Computed values

spinel CdAl2O4 (Fd-3m) / r2SCAN / formation energy -2.71 eV atom⁻¹; vs measured: formation enthalpy -1917 kJ/mol (298 K, Kubaschewski's thermochemical tables)
Hf2Ni2P3 (C2/m) / r2SCAN / formation energy -1.06 eV atom⁻¹
SrZnB2O5 (C2, No. 5) / PBE0 / formation energy -2.52 eV atom⁻¹
NaAgPdSe2 (C2/m) / r2SCAN / formation energy -0.58 eV atom⁻¹